First-principles data

According to PET-OMat-S (machine-learned potential), Sn$_{4}$NiIr (P4/mmm) has a formation enthalpy of -0.24 eV per atom.
According to LDA, RuTaWV (F$\bar{4}$3m) has a formation enthalpy of -0.06 eV per atom.
According to LDA, HgRb$_{2}$Br$_{3}$Cl (Cm) (remark: doubtful: it includes the strain energy of another functional's geometry) has a formation enthalpy of -1.45 eV per atom.
According to PET-OMat-S (machine-learned potential), Cu$_{2}$HfSc (I4/mmm) has a formation enthalpy of -0.18 eV per atom.
At the LDA level, TeSeO$_{6}$ (R32) (superlattice with a 2 + 2 repeat) (remark: doubtful: it includes the strain energy of another functional's geometry) shows a formation enthalpy of -0.89 eV per atom.
According to PBEsol, AlLiMg$_{2}$Se$_{4}$ (Cm) has a formation enthalpy of -1.10 eV per atom.
At the MACE-MPA-0 (machine-learned potential) level, molybdenum monoboride (I4$_{1}$/amd) shows a formation enthalpy of -0.52 eV per atom. In the lab, it shows a formation enthalpy of -103.9 kJ/mol, or -0.5384 eV/atom (powder, 298 K).
According to PBEsol, TiPd2In (P4/mmm) has a formation enthalpy of -0.58 eV per atom.
At the r2SCAN level, plumbous fluoride (Fm$\bar{3}$m) shows a formation enthalpy of -2.59 eV per atom. Experiment gives it a formation enthalpy of -161.6 kcal/mol, or -2.336 eV/atom (β, 298 K).
At the HSE06 level, WMg$_{3}$P$_{3}$ (Cmcm) shows a formation enthalpy of -0.14 eV per atom.
At the vdW-DF-cx level, Sr2LuFeO6 (Fm-3m) (remark: not the ground state; doubtful: it includes the strain energy of another functional's geometry) shows a formation enthalpy of -2.81 eV per atom.
At the MACE-MPA-0 (machine-learned potential) level, Hf2Ti2As (P-3m1) shows a formation enthalpy of -0.15 eV per atom.
According to r2SCAN, HgAlSe (P-6m2) has a formation enthalpy of -0.49 eV per atom.
According to PET-MAD-S 1.6 (machine-learned potential), Ga$_{4}$PSb$_{3}$ (R3m) has a formation enthalpy of -0.25 eV per atom.
At the TM level, ScAsO$_{3}$ (R3m) shows a formation enthalpy of -2.42 eV per atom.
At the HSE06 level, AuCs$_{2}$Cl (P4/mmm) shows a formation enthalpy of -1.14 eV per atom.
At the PBEsol level, In$_{2}$Ge$_{2}$Ga$_{2}$Te$_{5}$Se (Amm2) shows a formation enthalpy of -0.19 eV per atom.
At the mBEEF level, NaZnAs (P63/mmc) shows a formation enthalpy of -0.48 eV per atom.
According to PBEsol, Zn4SSeTe2 (R3m) has a formation enthalpy of -0.52 eV per atom.
According to MS-PBEl, RhIrMo$_{2}$ (Cmmm) has a formation enthalpy of -0.27 eV per atom.
According to PET-OMAD-S (machine-learned potential), AlInZr$_{2}$C (P4/mmm) has a formation enthalpy of -0.44 eV per atom.
At the mBEEF level, Sc$_{2}$O$_{2}$ClI (P4mm) shows a formation enthalpy of -2.93 eV per atom.
At the RPA@r²SCAN level, RhNa$_{2}$O$_{2}$F (P$\bar{3}$m1) shows a formation enthalpy of -1.88 eV per atom.
According to SOGGA, ZnCd$_{2}$BeSe$_{4}$ (R3m) has a formation enthalpy of -0.52 eV per atom.
According to r2SCAN, LaRu2Si2N (I4/mmm) has a formation enthalpy of -1.03 eV per atom.
At the LDA level, KPS (P2$_{1}$/m) shows a formation enthalpy of -0.77 eV per atom.
According to BEEF-vdW, Pt$_{2}$HfS$_{2}$Se$_{4}$ (Cm) (remark: doubtful: it relaxed to a cell whose proportions differ from the given one's by over 8%) has a formation enthalpy of -0.70 eV per atom.
According to PBEsol, CsSbTe2 (R3m) has a formation enthalpy of -0.51 eV per atom.
According to LDA, 4H-carborundum has a formation enthalpy of -0.27 eV per atom. Experimentally, SiC (P63mc) has a formation enthalpy of -66.6 kJ/mol (4H).
At the LDA level, ZnCuAgSiTe$_{4}$ (I$\bar{4}$) shows a formation enthalpy of -0.11 eV per atom.
According to PET-OMat-S (machine-learned potential), Al$_{2}$Mn$_{7}$ (P$\bar{3}$m1) has a formation enthalpy of -0.16 eV per atom.
At the PET-OMat-S (machine-learned potential) level, SrRhAl4Si2 (P4/mmm) shows a formation enthalpy of -0.54 eV per atom.